Calculated properties

OsGe2 (C2/m), (10-1) surface by r2SCAN+rVV10 -> WF 4.75 eV
HfO2: the (−111) surface of monoclinic HfO2 with 2 Cl, 2 F and 2 H added, structure 38bf9e by r2SCAN -> energy change from the start -0.65 eV
ScZr3 (Pm-3m), (111) surface by PBE -> WF 4.05 eV
breithauptite (NiSb) (P6$_3$/mmc) by r2SCAN+rVV10 -> ρ 8.85 g/cm3, energy of cohesion 4.13 eV/atom, Fermi-level density of states 0.42 per eV per atom; vs observed: density = 8.1 g/cm³ (breithauptite)
ZnScAsO (R-3m) by HSE06+D3 -> calculated smallest direct band-gap energy E$_g$,dir 1.17 eV, ρ 5.56 g/cm3
Ta$_3$CuO$_8$ (C2/c) by HSE06 -> calculated smallest direct band-gap energy E$_g$,dir 2.23 eV
CuBr, doped with 10^15.1 cm⁻³ Li, grown at 200 °C with anion share 1 by HSE (33% exact exchange) with PBEsol spin-orbit shift -> acceptor energy level 0.238 eV
ZrCu$_2$GeS$_4$ (P2/m) by r2SCAN -> formation energy from the elements -0.82 eV/atom
Nb-doped WSe$_2$ (10^19.6 cm⁻³) grown at 600 °C with an anion share of 0 by our DFT code (r2SCAN) -> log₁₀(p/cm⁻³) 19.60, acceptor energy level 0.0823 eV, log₁₀ solid solubility (cm⁻³) 20.54, supersaturation of the dopant -0.362 eV
AcS (Fm-3m) by PBE -> magnetization M 0.00 μB per atom
Hg–S pair in the 400 nm Ga$_{19}$In$_{17}$N$_{36}$ layer doped at 1×10¹⁷ cm⁻³ by VASP (PBE+U) -> solar-to-electric conversion efficiency 18.3 %
GaCuPrGe$_2$ (I4mm) by r2SCAN -> formation energy from the elements -0.46 eV/atom
Sr3Sn2O7 (I4/mmm) by r2SCAN -> cell volume per atom 14.2 Å³/atom; vs observed: Sr3Sn2O7 (Cmcm): volume = 14.12 Å³/atom (diffraction)
ThNBr (P4/nmm) by r2SCAN+rVV10 -> magnetization M 0.00 μB per atom
LiBC (P63/mmc), interstitial H by the study of a defect (r2SCAN, against HSE06's band edges) -> ΔH$_f$ of the defect at E$_F$ = E$_{VBM}$ + E$_g$/2 in its most favorable growth limit 1.87 eV
CdSb$_2$O$_4$ (P2$_1$/m) by r2SCAN+D4 -> cell volume per atom 16.1 Å³/atom
monoclinic GaAlO3 (C2/m) by r2SCAN -> ε$_{elec}$ from r2SCAN 3.34
Nd2MgN2Se (P63/mmc) by r2SCAN -> formation energy from the elements -1.45 eV/atom
SrRaNa$_2$As$_2$ (P4/nmm) by r2SCAN+rVV10 -> ρ 4.81 g/cm3, E$_{compound}$ − E$_{competing}$ phases 32 meV atom⁻¹, energy of cohesion 2.99 eV/atom
ThAuSn (P63mc), (10-13) surface by r2SCAN+rVV10 -> surface energy per unit area 1.24 J m-2
CuGaS$_2$–CuAlS$_2$ alloy (10% CuAlS$_2$) doped with Cd to 10^17.9 cm⁻³, grown at 750 °C, anion share 1, copper share 1 and a hydrogen partial pressure of 10^−2 bar, with a post-growth anneal at 400 °C by VASP (PBEsol) (remark: hydrogen from H2 or its compound with the anion, whichever gives it the lower chemical potential) -> supersaturation of the dopant -0.511 eV
Σ7(21-30) titanium bicrystal with two B impurity atoms at the interface by VASP (PBEsol) -> boundary energy σ$_{GB}$ -0.422 J m-2, work of separation W$_{sep}$ 3.96 J m-2, GB segregation energy -1.06 eV per solute
SiC: 4H-SiC with 1 N added, and 1 C and 1 Si removed, in charge state −1, structure 1f5cc9 by our DFT code (PBEsol) -> energy change from the start -0.28 eV
ordered Hf$_{0.5}$Zr$_{0.5}$ (Pmma) by r2SCAN+rVV10 -> ρ 9.88 g/cm3, energy of cohesion 6.32 eV/atom, Fermi-level density of states 0.66 per eV per atom